Compound  Symmetry  Case  Method  Remark  Result  experimental value
T2-phase Ta₅GeB₂(112) slab  -  -  r2SCAN  -  specific surface energy 3.2 J m⁻²  -
TlTi6O4N4  Pmmn  -  r2SCAN  -  shear modulus μ 45 GPa; Young's modulus E 120 GPa  -
Cs₂CaF₄ (cesium calcium fluoride)  #139  -  r2SCAN  -  net magnetic moment μ 0.0 μB/atom  -
Ca₂NaNTe  #123  face: (0 0 1)  a learned potential, on slabs that it relaxed and DFT didn't  -  average surface energy of the equilibrium crystal shape from slabs relaxed with a machine-learned potential rather than DFT 0.79 J m⁻²; percentage area of the dominant form in the equilibrium habit, from slabs optimised with a machine-learned interatomic potential and not DFT 51 %; flatness of the Wulff construction from slabs optimized with a machine-learned interatomic potential and not with DFT 1; elongation of the equilibrium crystal shape from slabs relaxed with a machine-learned potential rather than DFT 1; Wulff particle sphericity Ψ (surface slabs relaxed by a machine-learning force field, not DFT) 0.91; proportion of the equilibrium habit covered by {001} faces, based on MLP-relaxed slabs without DFT re-relaxation 3 %  -
As₂S₉  #20  -  r2SCAN+rVV10  -  net magnetic moment μ 0.0 μB/atom  -
BaTiO₃ (barium titanium oxide)  #2  -  HSE06  -  formation energy -3.2 eV/atom  BaTiO3 (P4mm): formation enthalpy -1660 kJ/mol (298 K, Barin's thermochemical tables)
CuPd7S8  P-4  (121) surface  r2SCAN  -  Ead (intact H₂, r2SCAN) -0.44 eV  -
Bi₄Se₅S  #12  -  r2SCAN+rVV10  -  formation energy -0.4 eV/atom  -
NiThO₃ (nickel thorium oxide)  #62  -  r2SCAN+U  -  volume 12 Å³ per atom  -
Er₃Zn₄Si₄ (erbium zinc silicide)  #12  -  r2SCAN  -  volumetric mass density 7.10 g cm⁻³; electronic DOS g(EF) 0.336 per eV per atom  -
AgLu₇Ge₄O₂₀(011) slab  #1  -  r2SCAN  -  specific surface energy 1.1 J m⁻²  -
ilmenite NaBiO3  R-3  -  HSE06  -  calculated smallest valence-to-conduction band separation at the same k-point 2.87 eV; volumetric mass density 6.47 g cm⁻³  density 6.5 g/cm³ (given as relative density)
willemite-type Zn₂GeO₄  -  -  r2SCAN  -  formation energy -1.7 eV/atom  -
Bi₃Ni₂CoO₈ (bismuth nickel cobalt oxide)  #26  -  r2SCAN+U  -  incompressibility 88 GPa  -
HfCdY₂Rb₄O₈  #149  -  r2SCAN+rVV10  -  volumetric mass density 6.03 g cm⁻³; formation energy ΔEcp relative to the most competing phases 10 meV atom⁻¹; cohesive energy (E_coh) 5.37 eV/atom  -
intermetallic Zr₅CoRhIn  #123  -  r2SCAN  the magnetic order is undecided  maximum local moment m_max 1.56 μB; net magnetization 0.00 T; abs(P(EF)) 0.00 %  -
PdH2TeO6  P1  -  HSE06  -  calculated band gap 3.3 eV  -
YLi₂SiN₃  #12  -  r2SCAN  -  volume 12 Å³ per atom  -
Al₂NiSiO₆  #146  -  r2SCAN+U  -  incompressibility 252 GPa  -
NaInTe₂ (sodium indium telluride)  #166  -  r2SCAN+rVV10  -  volume 30 Å³ per atom  NaInTe2 (I4/mcm): volume 31.53 Å³/atom (diffraction)
MgVO₃ (magnesium vanadium oxide)  #63  -  r2SCAN+U (on a learned potential's structures, which DFT didn't relax again where its forces were small, with any size correction from that potential's own relaxations)  -  lowest energy barrier for long-range migration of interstitial Cu 0.23 eV  -
In₄PbBi₂Te (indium lead bismuth telluride)  #99  -  r2SCAN+rVV10  -  volumetric mass density 8.32 g cm⁻³; formation energy ΔEcp relative to the most competing phases 75 meV atom⁻¹; cohesive energy (E_coh) 2.73 eV/atom; electronic DOS g(EF) 0.41 per eV per atom  -
Ba₂AgO₅P  #57  -  r2SCAN  -  net magnetic moment μ 0.0 μB/atom  -
TiO2  P21/m  -  r2SCAN  -  incompressibility 63 GPa  TiO2 (tetragonal): bulk modulus 215 GPa (single crystal, adiabatic, ultrasonic)